Benchmark for RbGa3(SeO3)2F6 (P63mc)

Volume. Calculations give 14.56 Å³/atom with r2SCAN meta-GGA. Measurements give 14.49 Å³/atom (293 K, diffraction).